DFT results

Crystal	Space group	Case	Method	Remark	Result	experiment
V2Sn3S6Se4	P3m1	-	r²SCAN+rVV10	-	magnetic moment 0.14 μB/atom	-
C26H8Cl2F14N2O4	P-1	-	LDA	doubtful	conduction-band effective mass 2.34 m_e	-
HfSSe	-	sheet	r²SCAN	doubtful	E_vac − E_VBM 6.85 eV	-
W2Nb2CN2	P1	-	PET-MAD-S 1.6 (machine-learned potential)	-	Hill shear modulus 109.4 GPa; E_Hill 290.8 GPa; highest zone-center phonon frequency of the computed cell 731.0 cm⁻¹; total-energy difference E − E(ordered Imm2) -12.82 meV per atom; νH 0.330; longitudinal wave velocity of the polycrystalline aggregate 5.960 km/s	-
Ru-Pt compound RuPt	P4/mmm	-	r²SCAN	-	D(E) averaged from about 0.2 eV below to about 0.2 eV above EF 1.385 states/eV per atom; average Fermi velocity 4.927 10⁵ m/s	-
Pb3SeTe2	Cmmm	under an applied pressure of 4 GPa	r²SCAN	-	longest Pb–X distance (X = first-shell neighbor) 3.768 Å; (V − V0)/V0 -7.503 %	-
CrGeAl2	I4/mmm	-	r²SCAN	-	D(E) averaged from about 0.4 eV below to about 0.4 eV above EF 0.388 states/eV per atom; maximum local spin moment 2.604 Bohr magnetons	-
Hg2Zn2STe3	R3m	-	B1WC	-	calculated band-gap energy 0.39 eV	-
zirconium titanium platinum silicide (Zr2TiPt4Si4)	Immm	under uniaxial strain of +2.4% in the [010] direction, other dimensions fixed	PBEsol+DMFT	-	largest long-lived d-shell local moment in the paramagnetic state 0.270 Bohr magnetons; instantaneous d-shell moment (maximum over sites) 1.636 Bohr magnetons; m*/m_band 1.127	-
Fe-Pt-Mn compound Fe5Pt4Mn	P4/mmm	-	PBEsol+SOC	-	magnetic moment 1.90 μB/atom	-
sodium barium zinc antimonide (NaBaZnSb)	F-43m	-	HSE06	-	density 4.540 g cm⁻³; mean nearest-neighbor separation 3.456 Å; a-axis length 7.981 Å; mean distance d_avg of the 8 nearest atoms from the Zn site 3.456 Å	-
strontium copper fluoride (SrCu6F8)	R-3	under biaxial strain of +1.5% in the (0001) plane	GW (G0W0@PBEsol)	-	calculated minimum direct energy gap 1.456 eV	-
Mg6Ni2Ag	P-3m1	-	GGA-PBEsol	-	D(E) averaged from about 0.2 eV below to about 0.2 eV above EF 0.459 states/eV per atom	-
C6H14N2O10	P-1	-	r²SCAN+D4	-	E_f -0.59 eV/atom	-
hafnium titanium phosphide (HfTi3P2)	I4mm	-	MS-PBEl	-	E_f -1.08 eV/atom	-
body-centered cubic zirconium	-	-	r²SCAN	-	density 6.595 g cm⁻³; mean nearest-neighbor separation 3.102 Å; a-axis length 3.581 Å; mean distance d_avg of the 8 nearest atoms from the Zr site 3.102 Å	density 6.44 g/cm³ (β, bcc, high-temperature phase), a = 3.62 Å (β (bcc), high-temperature phase)
V-Re compound V2Re7	P-3m1	under biaxial strain of -2.4% in the (0001) plane	GGA-PBEsol	-	atomic volume 13.9 Å^3/atom	-
Sc2Ti2PSb	I4mm	-	r²SCAN	-	D(E) averaged from about 0.2 eV below to about 0.2 eV above EF 0.949 states/eV per atom	-
WOCl2	C2/m	-	r²SCAN+rVV10	-	D(E) averaged from about 0.2 eV below to about 0.2 eV above EF 0.243 states/eV per atom	-
Cu3TaS3Te	R3m	-	GGA-PBEsol	without LO-TO splitting	maximum zone-center phonon frequency (no LO-TO splitting) 409 cm⁻¹	-
C9H3Br2NO2S	C2/c	-	LDA	-	conduction-band effective mass 5.99 m_e	-
magnesium rhodium fluoride (MgRhF6)	P3	-	r²SCAN	-	atomic volume 12.1 Å^3/atom	-
Pb4SSe2Te	F222	-	mTASK	doubtful	k (589 nm) 0.260	-
lead cadmium selenide (Pb3CdSe4)	P4/mmm	P4/mmm site ordering	r²SCAN	-	a-axis length 4.315 Å; length of lattice vector c 12.04 Å; density 7.777 g cm⁻³; mean nearest-neighbor separation 2.914 Å	-
Bi4SeSTe4	Pm	-	PET-OMAD-S+D3(BJ) (machine-learned potential)	without LO-TO splitting	maximum zone-center phonon frequency (no LO-TO splitting) 213 cm⁻¹	-
Hf2MnAu9	P4/mmm	-	GGA-PBEsol	-	atomic volume 17.5 Å^3/atom	-
Ta-Ru-Co-Ga compound TaRuCoGa	F-43m	-	LDA	-	D(E) averaged from about 0.2 eV below to about 0.2 eV above EF 0.712 states/eV per atom; average Fermi velocity 2.558 10⁵ m/s; spin polarization ratio near the Fermi energy 21.63 %; maximum local spin moment 0.552 Bohr magnetons; magnetocrystalline anisotropy energy E_MCA (positive favors an easy axis) 0.000 meV per atom; K_MCA (> 0 for an easy axis) 0.000 MJ/m³	-
Ru3Pd3Al5Ge	Cmm2	-	r²SCAN	-	E_f -0.79 eV/atom	-
matlockite-type CaFCl	-	under biaxial strain of +1.2% in the (001) plane	r²SCAN	-	atomic volume 17.3 Å^3/atom	unstrained CaFCl (P4/nmm): volume 17.23 Å³/atom (diffraction)
Hf-Fe-Rh-Tl compound HfFeRhTl	F-43m	-	MACE-MPA-0 (machine-learned potential)	-	incompressibility 147 GPa	-
Sn2SeTe	-	isolated sheet	r²SCAN	-	calculated minimum direct energy gap 0.745 eV	-
Mn-Fe-Pt-Ni compound Mn4FePtNi4	P4mm	-	r²SCAN	-	magnetic moment 2.17 μB/atom	-